Computed values

When Li2HCl (space group R-3m) is calculated with PET-MAD-S 1.6 (machine-learned potential), the bulk modulus is 31 GPa.

When ordered Ta0.5Nb0.5N (space group Pmc2_1) is calculated with PBE, the formation energy is -0.8 eV/atom.

When CdMnSeTe (space group R3m) is calculated with PET-OMat-S (machine-learned potential) (remark: not the ground state), the formation energy is -0.4 eV/atom.

We ran PBE on a KNdO2(11-20) slab (space group R-3m) (5.4 Å film) and found that its surface energy is 0.9 J/m2.

We ran PBE on rhombohedral CsGeBr3 and found that its formation energy is -1.2 eV/atom.

When AuCdSn2 (space group P-3m1) is calculated with PBE+D3(BJ), the density of states within about 0.4 eV of the Fermi level is 0.365 states/eV per atom.

We ran PBEsol on Au_Ni in NiSi (space group Pmmn) (1 in 16) and found that its density of states within about 0.4 eV of the Fermi level is 0.336 states/eV per atom.

When an ordered Sn0.5Ge0.5O2(100) slab (space group Pmn2_1) (9.3 Å film) is calculated with PBE, the mean distance to the nearest neighbour is 1.912 Å, the distance between the film's outermost nuclei is 8.361 Å and the shortest distance between two atoms is 1.788 Å.

We ran HSE06@PBE on a sheet of ordered In0.5Ga0.5Te (space group P6_3mc) (2 layers) (remark: doubtful) and found that its electron affinity is 3.8 eV.

We ran PBEsol on a TiIrO4(100) slab (space group Cmmm) (6.4 Å film) and found that its density of states within about 0.2 eV of the Fermi level is 0.495 states/eV per atom.

When As_P^0 in InGaPAs (space group Pmm2) (32-atom cell, from the pure elements) is calculated with r2SCAN+D3(BJ)-ATM (remark: doubtful: it includes the strain energy of another functional's geometry), the formation energy is 0.0 eV.

When BiSbSTe2 (space group R3m) is calculated with MACE-MPA-0+D3(BJ) (machine-learned potential), the lowest optical phonon at the zone centre (negative if imaginary) is 51.57 cm⁻¹.

We ran PBEsol on the (010) surface of Ti2HfCN2 (space group Imm2) (8.7 Å film) and found that its surface energy is 1.6 J/m2.

We ran rSCAN on the (001) surface of rock-salt AgCl (space group Fm-3m) (10.9 Å film) and found that its electron affinity is 4.1 eV. In experiments on AgCl (Fm-3m), the electron affinity is 3 eV.

When a CaC2-type LaC2(110) slab (5.6 Å film) is calculated with PBE, the mean distance to the nearest neighbour is 1.746 Å, the distance between the film's outermost nuclei is 2.793 Å and the shortest distance between two atoms is 1.299 Å.

We ran MACE-MPA-0 (machine-learned potential) on ZrPtSi2 (space group Pmn2_1) and found that its bulk modulus is 151 GPa.

We ran PBEsol on La_Zr in BaSrHfZrO6 (space group P4/mmm) (1 in 4) and found that its substitution energy is 4.9 eV.

We ran PBEsol on a CdSnP2(11-20) slab (space group P3m1) (8.3 Å film) and found that its electron affinity is 4.5 eV. In the lab, CdSnP2 (chalcopyrite, I-42d) shows an electron affinity of 4.41 eV.

When δ-SnAu is calculated with PBE, the volume is 24 Å³/atom. Experimentally, it has a volume of 22.35 Å³/atom (diffraction).

We ran LDA on a sheet of MoSeTe (space group P63mc) (1 layer) and found that its cleavage energy is 0.3 J/m2.

We ran PBE on HfTiTa2O8 (space group I4/mmm) and found that its largest spin moment on one atom is 0.812 μB.

When BiSbSeTe2 (space group Pm) is calculated with PET-OMAD-S+D3(BJ) (machine-learned potential), the formation energy is -0.2 eV/atom.

We ran rVV10 on GeSc2SeTe3 (space group Imm2) (remark: doubtful: the gap is so narrow that the bands may be crossed or inverted) and found that its calculated smallest direct gap is 0.187 eV.

When B_C (site 8 of 8) in SiC4 (space group R3m) (1 in 32) is calculated with PBEsol (remark: doubtful: it includes the strain energy of another functional's geometry), the substitution energy is 2.1 eV.